When Si2CSn [Fmm2] (+1.5% equibiaxial strain in (010)) is calculated with DFT (PBEsol), the volume is 18.9 Å³/atom.
Experimentally, Ga0.6In0.4Sb (alloy, F-43m) has a band gap of 0.4 eV (polycrystal, 300 K, electrical and optical). We ran HSE06 hybrid DFT on In2Ga3Sb5 [Imm2] and found that its calculated smallest direct gap is 0.414 eV.
We ran MACE-MPA-0 (machine-learned potential) on YHf2N3 (yttrium hafnium nitride) [P-3m1] and found that its bulk modulus is 227 GPa.
We ran DFT (PBEsol) on SrGeO2 [Pmmn] (remark: doubtful) and found that its mean electron mass is 1.05 m_e.
When CsRbK2OI2 [I4mm] is calculated with DFT-LDA, the calculated smallest direct gap is 1.227 eV.
When Ga4PAsSb2 [Pmm2] (ε_[010] = -1.5%, uniaxial) is calculated with r2SCAN meta-GGA (remark: without LO-TO splitting), the top optical phonon is 333 cm-1.
We ran r2SCAN meta-GGA on MgIn2SeS3 [P1] (uniaxially strained by +3.6% along [100], zero transverse strain) and found that its mean distance to the nearest neighbour is 2.497 Å, its shortest distance from S to its first shell of neighbours is 2.476 Å and its longest distance from S to its first shell of neighbours is 2.499 Å.
We ran SCAN+rVV10 on the Ag-Cu-Sn compound AgCuSn2 [P4/mmm] (remark: doubtful) and found that its density of states within about 0.2 eV of the Fermi level is 0.299 states/eV per atom and its mean Fermi velocity is 10.39 10⁵ m/s.
We ran DFT-LDA on TiAl2Si2 [P-3m1] (on the lattice of ScAl2Si2) and found that its calculated band gap is 0.00 eV.
When Ga4Al2N5Sb [P3m1] is calculated with r2SCAN meta-GGA, the energy of formation is -0.59 eV/atom.
When Mg3AlGaO6 (magnesium aluminum gallium oxide) [R3m] is calculated with HSE06 hybrid DFT, the mean electron mass is 0.35 m_e.
In experiments on P (P-1), a = 5.479, b = 10.786, c = 10.962 Å (on the paper's own axes). In experiments on P (β white, P-1) at ambient pressure, the density is 1.88 g/cm³ (low-temperature phase, actual measurement temperature unclear). When white phosphorus [P-1] (at a pressure of 1 GPa) is calculated with r²SCAN+D3(BJ), the lattice constant a is 5.346 Å, the lattice constant b is 10.48 Å, the lattice constant c is 10.61 Å, the density is 2.153 g/cm³, the mean distance to the nearest neighbour is 2.185 Å and the shortest distance from P to its first shell of neighbours is 2.182 Å.
We ran r2SCAN meta-GGA on CsGaSbH [P3m1] (remark: without LO-TO splitting) and found that its top optical phonon is 1632 cm-1.
When ZrTiSnSe6 [P3m1] (+1.5% uniaxial strain along [0001]) is calculated with HSE06+D3, the calculated band gap is 0.70 eV.
We ran PBEsol+D3 on the Mg-Ag-Zn-Hg compound Mg2AgZn2Hg [C2/m] (remark: doubtful: it includes the strain energy of another functional's geometry) and found that its energy of mixing from Mg2AgZn3 and Mg2AgHg3 in the R-3m structure is -6.656 meV/atom.
When CaRu2Al3 [P4/mmm] is calculated with DFT (PBEsol), the lowest optical phonon at the zone centre (negative if imaginary) is 99.17 cm⁻¹.